Calculated properties

- Cu2GaBS4 (I-4, no. 82): PET-MAD-S 1.6 (machine-learned potential) mean atomic volume 16 Å^3/atom
- Ge3Si7 (Imm2, no. 44): r2SCAN mean atomic volume 21 Å^3/atom
- PtPdGe2 (Pmn2_1, no. 31), pressure: 5 GPa: PBE mean atomic volume 16 Å^3/atom
- LaSc2F9 (Cmmm, no. 65): PBE mean atomic volume 20 Å^3/atom
- Fe8Co5Pd3 (Cmm2, no. 35), +3% equibiaxial strain in (001): PET-OMat-S (machine-learned potential) mean atomic volume 13 Å^3/atom
- Cd2BiCl (R-3m, no. 166): r2SCAN mean atomic volume 28 Å^3/atom
- SnGeSe2 (Cm, no. 8): MACE-MPA-0 (machine-learned potential) (remark: doubtful) mean atomic volume 25 Å^3/atom
- Mn3B2TiO8 (Pmc2_1, no. 26): PBE+U mean atomic volume 11 Å^3/atom
- PrMn2C2 (Fddd, no. 70): PBE mean atomic volume 12 Å^3/atom
- Al2NP (P3m1), at 15 GPa: PET-OMAD-S+D3(BJ) (machine-learned potential) mean atomic volume 13 Å^3/atom
- TiNbRu2 (P4/mmm, no. 123): MACE-MPA-0 (machine-learned potential) mean atomic volume 15 Å^3/atom
- TiSi7C8 (P3m1, no. 156): LDA mean atomic volume 10 Å^3/atom
- Na2InBC2 (P-6m2): PET-MAD-S 1.6 (machine-learned potential) mean atomic volume 15 Å^3/atom
- copper(I) aluminate (P3m1, no. 156): PBE mean atomic volume 11 Å^3/atom; vs measured: CuAlO2 (R-3m): volume = 10.04 Å³/atom (diffraction)
- FeNiB2 (Amm2, no. 38), -0.5% equibiaxial strain in (001): PBEsol mean atomic volume 8 Å^3/atom
- Y3ScIn2N6 (Pmmm): PET-OMAD-S (machine-learned potential) mean atomic volume 13 Å^3/atom